{"formula": "beta-Sb2Te3", "case": "under 2 GPa", "measured": "Sb2Te3 (rhombohedral, R-3m) at ambient pressure: density = 6.52 g/cm³ (298 K)", "xc": "PBE+D3(BJ)", "density [g/cm³]": 7.118, "mean distance to the nearest neighbour [Å]": 2.894, "shortest distance from Sb to another atom [Å]": 2.885}
{"formula": "Fe3SbO7", "sg": "R3m, no. 160", "xc": "CHGNet 0.3.0 (machine-learned potential)", "elastic constant C44 [GPa]": 33.76, "Poisson's ratio (Hill average)": 0.377, "longitudinal speed of sound in a polycrystal [km/s]": 5.103, "transverse speed of sound in a polycrystal [km/s]": 2.266, "elastic Debye temperature [K]": 320.6}
{"formula": "Ru2GdGe2", "sg": "I4/mmm, no. 139", "case": "(001)-plane biaxial strain: +0.5%", "xc": "PBEsol", "volume [Å³/atom]": 17.6}
{"formula": "InAl2N3", "sg": "Cm", "xc": "PBE", "lattice constant a [Å]": 12.06, "lattice constant b [Å]": 3.254, "lattice constant c [Å]": 7.745, "density [g/cm³]": 4.759, "mean distance to the nearest neighbour [Å]": 1.944, "β of the conventional cell [°]": 104.5}
{"formula": "TaTiN2", "sg": "Amm2", "xc": "PBEsol", "density [g/cm³]": 10.53, "mean distance to the nearest neighbour [Å]": 2.168, "lattice constant a [Å]": 5.557, "lattice constant b [Å]": 2.898, "lattice constant c [Å]": 15.09, "mean distance from the Ti site to its 6 nearest neighbours [Å]": 2.170}
{"formula": "6H-SiC", "sg": "P63mc", "measured": "a = 3.07 Å (6H, 300 K), density = 3.217 g/cm³ (6H, X-ray)", "xc": "r2SCAN", "lattice constant a [Å]": 3.078, "lattice constant c [Å]": 15.10, "density [g/cm³]": 3.224, "mean distance to the nearest neighbour [Å]": 1.885, "shortest distance from Si to another atom [Å]": 1.884}
{"formula": "ZrSiS", "sg": "P4/nmm, no. 129", "case": "under 6 GPa", "xc": "PBEsol", "lowest optical phonon at the zone centre (negative if imaginary) [cm⁻¹]": 138.1}
{"formula": "VMoP2I2", "sg": "P-6m2, no. 187", "xc": "LDA", "density of states within about 0.2 eV of the Fermi level [states/eV per atom]": 1.038, "spin polarisation near the Fermi level [%]": 45.20, "largest spin moment on one atom [μB]": 1.278}
{"formula": "trigonal Se", "sg": "P3121", "measured": "volume = 27.26 Å³/atom (diffraction)", "xc": "MACE-MPA-0+D3(BJ) (machine-learned potential)", "volume [Å³/atom]": 28.7}
{"formula": "Sn3In3ZrBa", "sg": "P4mm, no. 99", "xc": "SevenNet-0 (machine-learned potential)", "remark": "doubtful: it relaxed to a cell whose proportions differ from the given one's by over 8%", "formation energy [eV/atom]": -0.30}
{"formula": "GeSb2Se2Te2", "case": "freestanding sheet", "xc": "HSE06@PBE", "calculated smallest direct gap [eV]": 1.233}
{"formula": "C14 Fe2Sc", "case": "(10-10)-plane biaxial strain: -1%", "measured": "unstrained Fe2Sc (Fd-3m): volume = 14.53 Å³/atom (diffraction)", "xc": "PBEsol", "volume [Å³/atom]": 13.1}
{"formula": "HfNbO4", "sg": "P-4m2", "case": "at 3 GPa", "xc": "PET-OMat-S (machine-learned potential)", "volume [Å³/atom]": 10.9}
{"formula": "SnSi7", "sg": "Pm, no. 6", "case": "(001)-plane biaxial strain: -1%", "xc": "GFN1-xTB (tight binding)", "volume [Å³/atom]": 22.7}
{"formula": "CoCrCl3Br3", "sg": "R3, no. 146", "xc": "rev-vdW-DF2", "largest spin moment on one atom [μB]": 2.804}
{"formula": "theophrastite (H2NiO2)", "xc": "LDA+U", "net magnetic moment [μB/atom]": 0.40}